r²SCAN predicts that γ′-Pt3Al (+1.6% biaxial strain in the (110) plane) has a calculated energy band gap of 0.00 eV.
rSCAN gives LaNiCuSi2 [P4/nmm] (+1.5% biaxial strain in the (001) plane, other dimensions held) a calculated energy band gap of 0.00 eV.
HISS gives Cr7Ge [Pm-3, cubic] (-2% biaxial strain in the (111) plane) a calculated energy band gap of 0.00 eV.
DD-r²SCANH gives CH3SiNO [Pnma] (at 4 GPa) a calculated energy band gap of 8.63 eV.
HSE gives MnRuZn4 [Immm, orthorhombic] (remark: not the ground state) a calculated energy band gap of 0.00 eV.
HSE gives NpNi2Si2 [I4/mmm, tetragonal] (+1.5% biaxial strain in the (110) plane) a calculated energy band gap of 0.00 eV.
optB88-vdW predicts that BaSrSn2Se4 [P2/m, monoclinic] has a calculated energy band gap of 1.15 eV.
HSE gives CuAl6 [C2/m, monoclinic] (at 5 GPa) a calculated energy band gap of 0.00 eV.
HSE12 predicts that Ca2CrO3I [P4/nmm, tetragonal] (on the lattice of Ca2CrO3Br) has a calculated energy band gap of 4.28 eV.
r²SCAN+rVV10 gives ordered Hf1.5Ti1.5Ir [R32, rhombohedral] a calculated energy band gap of 0.00 eV.
DD-r²SCANH predicts that Pb2HfSnO6 [P4/mmm, tetragonal] has a calculated energy band gap of 4.02 eV.
vdW-DF gives HfSn2S6 [C2/m] a calculated energy band gap of 0.72 eV.
evGW@r²SCAN gives La4Ti3O12 [R-3, rhombohedral] a calculated energy band gap of 5.64 eV. Experimentally, it has a band gap of 3.9 eV (powder, diffuse reflectance).
HSE gives Ag2HgSiSeTe3 [P1, triclinic] a calculated energy band gap of 1.02 eV.
PBEsol+DMFT predicts that CuGa2S4 [P-3m1, trigonal] (on the lattice of CrGa2S4) has a calculated energy band gap of 0.00 eV.
HSE predicts that Sc6MnTeSe [P-62m, hexagonal] has a calculated energy band gap of 0.00 eV.